Calculated properties

| Compound | Space group | Case | measured | Theory | Remark | Result |
|---|---|---|---|---|---|---|
| bismuthinite (Bi2S3) | Pnma | - | - | BLYP | it relaxed far from the starting structure; the highest polar mode's | ω_TO(Γ) 284 cm^-1 |
| WCaSr2O6 | P2_1/c | - | a = 5.77, b = 5.854 Å (powder X-ray diffraction, on the paper's own axes) | vdW-DF3-opt2 | - | lattice parameter a 5.749 Å; cell length b 5.874 Å; unit cell dimension c 10.010 Å; β angle 125.20 deg |
| Cs2Sb | Pnma | r2SCAN+rVV10 optimized structure | - | B3LYP | - | computed direct gap E_g^dir 1.39 eV |
| YAG (Y3Al5O12) | Ia-3d | - | longitudinal speed of sound 8.56 km/s (garnet), transverse speed of sound 4.95 km/s, Debye temperature 747 K (garnet, from elastic constants) | MS2 | - | longitudinal sound velocity 8.54 km s⁻¹; transverse elastic wave velocity 4.92 km s⁻¹; Debye temperature T_D 736 K |
| cubic Co3O4 | - | - | - | BLYP | - | computed direct gap E_g^dir 0.45 eV |
| orthorhombic PbCl2 | - | - | formation enthalpy -359.5 kJ/mol (at 298 K) | PBE+D3 | - | formation energy per atom -1.31 eV atom⁻¹ |
| InMnNi2 | Fm-3m | - | volume 13.96 Å³/atom (diffraction) | r²SCAN | - | mean atomic volume 13.8 Å3/atom |
| CdBi2S4 | C2/m | - | - | BLYP | - | formation energy per atom -0.41 eV atom⁻¹ |
| antifluorite Mg2Ge | - | - | C44 46.5 GPa | B3LYP | - | elastic constant C33 117 GPa; elastic constant C44 45.0 GPa; elastic constant C66 45.0 GPa |
| InN | - | - | a = 3.533, c = 5.693 Å (hexagonal) | rVV10 | - | lattice parameter a 3.597 Å; unit cell dimension c 5.828 Å |
| europium iron garnet (Fe5Eu3O12) | - | - | shear modulus 74.5 GPa (garnet, 298 K, Hill average of single-crystal stiffnesses), Young's modulus 192.6 GPa (garnet, 298 K, Hill average of single-crystal stiffnesses), Poisson's ratio 0.293 (garnet, 298 K, Hill average of single-crystal stiffnesses), C11 251 GPa (garnet, single crystal, 300 K), C12 107 GPa (garnet) | r2SCAN0 | - | isotropic shear modulus 82.4 GPa; isotropic Young's modulus 213 GPa; isotropic Poisson's ratio 0.293; elastic constant C11 287 GPa; elastic constant C12 114 GPa; elastic constant C13 114 GPa |
| Heusler AlVMn2 | Fm-3m | - | a = 5.909 Å (L2_1 Heusler, polycrystal, 298 K, as-cast, partial atomic disorder, X-ray diffraction) | PBE+D3 | - | lattice parameter a 5.749 Å |
| distorted rutile MoO2 | - | - | - | rev-vdW-DF2 | - | magnetic moment 0.00 μB per atom |
| rock-salt ScN | - | - | smallest direct gap 2.1 eV (rock-salt) | BLYP | - | computed direct gap E_g^dir 1.04 eV |
| IrSi3 | P6_3mc | - | - | OFR2 | - | magnetic moment 0.00 μB per atom |
| hexagonal close-packed Os | - | - | volume 13.98 Å³/atom (diffraction) | r²SCAN | - | mean atomic volume 14.0 Å3/atom |
| In2Na2SiS6 | Cc | - | volume 24.43 Å³/atom (293 K, diffraction) | r2SCAN+rVV10 | - | mean atomic volume 24.5 Å3/atom |
| ferroelectric Sn2P2S6 | - | - | - | vdW-DF2 | - | formation energy per atom -0.41 eV atom⁻¹ |
| natrotantite (Ta4Na2O11) | - | - | - | HSE06 | - | formation energy per atom -2.84 eV atom⁻¹ |
| C40 TaSi2 | P6422 | - | - | vdW-DF2 | - | magnetic moment 0.00 μB per atom |
| Heusler FeCo2Si | - | - | a = 5.64 Å (L2_1 Heusler, powder X-ray diffraction) | r²SCAN | - | lattice parameter a 5.600 Å |
| ZnO | - | - | a = 3.249, c = 5.207 Å (wurtzite, 300 K) | AM05 | - | lattice parameter a 3.236 Å; unit cell dimension c 5.222 Å |
| NbRh3 | Pm-3m | - | - | HSE06+D3 | - | elastic constant C33 515 GPa; elastic constant C44 234 GPa; elastic constant C66 234 GPa |
| MnRu2Ge | Fm-3m | - | a = 5.985 Å (powder) | GGA-PBEsol | - | lattice parameter a 5.928 Å |